DFT results

AMSET without the carriers' screening of phonons (r²SCAN's bands fitted to HSE06's, with spin-orbit coupling) gives alpha-HfW2O8 an n-type carrier mobility at 900 K computed with AMSET of 0.0 cm² V⁻¹ s⁻¹, an n-type PF_max at 900 K calculated with AMSET of 1.1 μW/(cm K²), a S (AMSET, n_e = 10¹⁹ cm⁻³, T = 900 K) of -575 μV/K, a maximum n-type thermoelectric figure of merit at 900 K for an assumed κ_L of 0.09, an AMSET-calculated n-type mobility at 900 K along the axis with the second-highest mobility of 0.0 cm² V⁻¹ s⁻¹ and a polar optical phonon scattering rate of electrons in the pure crystal at 900 K of 842.0 per ps.

r²SCAN+rVV10 gives a (0001) slab of HgSbP (space group P3m1) an E_surf of 0.41 J m⁻².

Boltzmann equation in r²SCAN, with Mo's mass set to 183.8 gives YMoN2 (space group Pnma) (temperature: 300, mass of: Mo, mass: 183.8) (remark: without scattering by electrons; metallic, and in good metals electrons carry most of the heat; the lattice part leaves out scattering by electrons, so may be too high) a r2SCAN lattice thermal conductivity κ_lat in the b direction at room temperature from the Boltzmann transport equation with one element's mass altered of 29.11 W m-1 K-1 and a lattice thermal conductivity along the c axis at room temperature (BTE, r2SCAN, one element's mass modified) of 13.87 W m-1 K-1.

r²SCAN, quasi-harmonic to first order gives CaF2 (space group Fm-3m) a mean linear thermal expansion coefficient at room temperature from r2SCAN of 18.4 ppm/°C, a thermodynamic Gruneisen parameter γ_th at room temperature from the r2SCAN meta-GGA of 1.77 and a thermal pressure coefficient αK_T at room temperature calculated with r²SCAN of 4.75 MPa/K. In the lab, CaF2 (Fm-3m) shows a linear thermal expansion coefficient of 19.5 10⁻⁶/K (fluorite, 273 to 373 K) and a Grüneisen parameter of 1.68 (fluorite, thermal expansion data).

r2SCAN predicts that ZrVSi (space group P4/nmm) has a root-mean-square Fermi speed ⟨v_F²⟩^(1/2) of 4.01 10⁵ m/s, an a-axis plasma frequency of 3.77 eV, a plasma frequency for light polarized along b of 3.77 eV and a c-axis plasma frequency of 2.30 eV.

r2SCAN gives a (1 1 1) slab of NbPd6Au (space group P4/mmm) an E_vac − E_F of 4.81 eV.

r2SCAN gives the (100) surface of CdTiO3 (space group Pnma) an E_vac − E_VBM of 6.60 eV.

r2SCAN predicts that Zn2NI (space group Pnma) has a theoretical energy band gap of 2.30 eV.

r²SCAN+rVV10 predicts that Mg2GeS4 (space group Pnma) has a volume of 20.3 A^3/atom.

r²SCAN+U+rVV10 predicts that a (11-21) slab of PbMn2Cl6 (space group P-31m) has an E_surf of 0.38 J m⁻².

r2SCAN gives Ti2V2O7 (space group P-1) a formation energy from the elements of -3.01 eV per atom.

r2SCAN gives YSc2N3 (space group P-3m1) a B_0 of 195 GPa.

r2SCAN predicts that NiV4S8 (space group C2/m) has a theoretical energy band gap of 0.22 eV.

r²SCAN+DMFT at 600 K with a fixed double counting, paramagnetic, with an assumed rate for phonons gives Hf2NbMn3 (space group P6_3/mmc) (double counting: fixed, bands: r2scan, kelvin: 600) an electrical resistivity at 600 K from dynamical mean-field theory of 94 μΩ cm.

r²SCAN+rVV10 predicts that Ge2SeS2 (space group Cc) has a B_0 of 12 GPa.

Boltzmann equation in r²SCAN+U predicts that MgNi4O8 (space group R-3m) (remark: without scattering by spins) has a lattice thermal conductivity anisotropy κ_max/κ_min at room temperature (r2SCAN+U, BTE) of 4.59, a smallest eigenvalue of the κ_lat tensor (r2SCAN+U, T = 300 K) of 9.70 W m-1 K-1 and a Tr(κ_ph)/3 at room temperature from the phonon Boltzmann equation at the r2SCAN+U level of 32.86 W m-1 K-1.

Boltzmann equation in r²SCAN+U gives Mn5O8 (space group C2/m) (remark: without scattering by spins) a lattice thermal conductivity anisotropy κ_max/κ_min at room temperature (r2SCAN+U, BTE) of 1.72, a r2SCAN+U BTE phonon thermal conductivity κ_ph in the direction of poorest heat conduction at room temperature of 9.59 W m-1 K-1 and a r2SCAN+U direction-averaged lattice thermal conductivity κ_L at room temperature of 13.7 W m-1 K-1.

r2SCAN gives Mn2Sc2O7 (space group Fd-3m) a volume of 10.0 A^3/atom.

r2SCAN gives CaCdSi2P4 (space group I-4) a formation energy from the elements of -0.48 eV per atom.

a fit to the RPA's screening (on r²SCAN's bands) gives BaCaO2 (space group Pnma) a screening wave vector of 1.36 Å⁻¹.

r2SCAN predicts that ZnGa2S4 (space group P-42m) has a formation energy from the elements of -0.88 eV per atom.

r2SCAN predicts that γ''-NbNi3 (space group I4/mmm) has a volume of 12.0 A^3/atom. Experiment gives NbNi3 (I4/mmm) a volume of 12.14 Å³/atom (diffraction).

r2SCAN gives La3S4 (space group I4/mmm) a volume of 28.7 A^3/atom. As measured, La3S4 (I-43d) has a volume of 23.52 Å³/atom (diffraction).

r2SCAN predicts that Mn2ZnC (space group P6_3/mmc) (remark: the magnetic order is undecided) has a maximum on-site magnetic moment of 2.55 μB, a saturation magnetic polarisation J_s of 0.00 T, a magnitude of the spin polarization at the Fermi level of 0.00 % and a min(E_non-FM) − E_FM of -3 meV per magnetic atom.

r²SCAN+rVV10 predicts that Bi4MgTe7 (space group P-3m1) has a crystal density of 7.22 g/cm³, an E_hull (compound itself excluded from the hull) of 4 meV atom⁻¹ and a cohesive energy of the solid of 2.85 eV per atom.

r²SCAN+rVV10 gives a (2 1 0) slab of Ca3SnTe4 (space group P4/mmm) an E_surf of 0.56 J m⁻².

r²SCAN+rVV10 predicts that the (211) surface of Ca3ZnTe4 (space group P-43m) has an E_surf of 0.48 J m⁻².

phonons alone in r²SCAN, at 300 K predicts that ScTiN2 (space group R-3m) has a r2SCAN electron mean free path at room temperature, including any spin-orbit correction of 6.9 nm and a phonon contribution to the electrical resistivity at room temperature of 15.00 μΩ cm.

r2SCAN gives W2GeAs3 (space group P-4m2) a magnetic moment of 0.21 Bohr magnetons per atom.

r2SCAN predicts that DyFe4B (space group P6/mmm) (remark: 4f moments left out) has a maximum on-site magnetic moment of 2.79 μB, a saturation magnetic polarisation J_s of 1.25 T, a magnitude of the spin polarization at the Fermi level of 10 % and a min(E_non-FM) − E_FM of 26 meV per magnetic atom.

HSEsol gives Hg3SeS2 (space group C2) a theoretical direct band gap of 1.84 eV, a crystal density of 8.43 g/cm³ and an E_hull (compound itself excluded from the hull) of 28 meV atom⁻¹.

r²SCANh gives BaRe2O8·H2O (space group P-1) a theoretical energy band gap of 5.45 eV.